First-principles data

trigonal MgAl2GeO6 [P-3m1, no. 164], on the lattice of MgAl2SnO6 | rev-vdW-DF2 | calculated E_gap 0.00 eV
tetragonal Li8Pb [I4/mmm, no. 139], on the lattice of Li8Ge | DFT-LDA | calculated E_gap 0.00 eV
tetragonal LuNi2Ge2 [I4/mmm, no. 139] | DFT (PBEsol) | calculated E_gap 0.00 eV
rhombohedral Hf3ZrS8 [R-3m, no. 166] | HSE06+D3(BJ) | calculated E_gap 1.62 eV
Sc4BiSe3 [Pmmm], +2.4% uniaxial strain along [010] | HLE17 | calculated E_gap 0.00 eV
tetragonal Ti2Rh2Co2ZnAl [P4mm, no. 99] | HSE03 | calculated E_gap 0.00 eV
tetragonal Mg3LiCu2 [P4/mmm, no. 123] | DFT (PBEsol) | calculated E_gap 0.00 eV
In3AlN3Sb [Pm] | optB88-vdW | calculated E_gap 0.00 eV
orthorhombic TiRhCoCu [Pmmm, no. 47] | MS2 | calculated E_gap 0.00 eV
hexagonal Sc2NbB6 [P6/mmm, no. 191], +1.8% shear strain between [11-20] and [1-100] | DFT-LDA | calculated E_gap 0.00 eV
trigonal InAlAs2 [P3m1, no. 156] | GW (G₀W₀@r2SCAN) | calculated E_gap 1.26 eV
hexagonal PtNi7 [P-6m2, no. 187], -2.4% biaxial strain in the (0001) plane | hybrid DFT (HSE06) | calculated E_gap 0.00 eV
Pb3SeTe2 [I4/mmm] | GW (G₀W₀@HSE06) | calculated E_gap 0.83 eV
monoclinic LiYBr4 [P2/m, no. 10] | HSEsol | calculated E_gap 4.23 eV
hexagonal Kr [P63/mmc, no. 194], -1% uniaxial strain along [1-100] | HSE06+D3 | calculated E_gap 8.64 eV; vs experiment: unstrained Kr (Fm-3m): band gap 11.6 eV (exciton series limit in absorption and reflection)
orthorhombic MgAg2GeSe4 [Aem2, no. 39] | revM11 (remark: doubtful) | calculated E_gap 1.17 eV
orthorhombic Gd2YMn4Sn4 [Immm, no. 71] | hybrid DFT (HSE06) (remark: not the ground state) | calculated E_gap 0.00 eV
tetragonal CoPtCuAl6 [P4mm, no. 99] | hybrid DFT (HSE06) | calculated E_gap 0.00 eV
triclinic CaC2 [P-1, no. 2], started as P-1 (form 2) | HSE06@PBE | calculated E_gap 3.36 eV
hexagonal HfTiAsB [P63mc, no. 186] | LDA (VWN) | calculated E_gap 0.00 eV
AuSi [P63/mmc] | r2SCAN+SOC | calculated E_gap 0.00 eV
monoclinic K2PdHg2Cl8 [C2/m, no. 12], -1.5% biaxial strain in the (100) plane | hybrid DFT (HSE06) | calculated E_gap 3.41 eV
SrCaS2O8 [R-3], +1.6% uniaxial strain along [0001], other dimensions held | HSE12 | calculated E_gap 8.50 eV
Mn2SbBi [R-3m] | hybrid DFT (HSE06) | calculated E_gap 0.00 eV
tetragonal AgCuCdSiTe4 [I-4, no. 82], +1.6% biaxial strain in the (001) plane, other dimensions held | HSEsol | calculated E_gap 0.96 eV
MnSeO4 [Cmcm], -1.5% biaxial strain in the (001) plane | revTPSS | calculated E_gap 0.63 eV
rhombohedral Hf3Mo2C2N3 [R3m, no. 160], at 2.5 GPa | DFT (r2SCAN) | calculated E_gap 0.00 eV
cubic PdIn [Pm-3m, no. 221], +3% biaxial strain in the (111) plane | hybrid DFT (HSE06) | calculated E_gap 0.00 eV; vs experiment: unstrained PdIn (B2, Pm-3m): band gap 0 eV (a metal, no gap)
rhombohedral Cu3TaS3Te [R3m, no. 160], +2% uniaxial strain along [1-100] | SCAN | calculated E_gap 1.76 eV
IrSbP [P21/c], +0.8% biaxial strain in the (001) plane | DD-RSH-CAM | calculated E_gap 1.29 eV
triclinic C3S8 [P-1, no. 2] | HSE06+D3(BJ) | calculated E_gap 2.21 eV
triclinic Cu4In2Al2S6TeSe [P1, no. 1], at 0.5 GPa | hybrid DFT (HSE06) | calculated E_gap 1.85 eV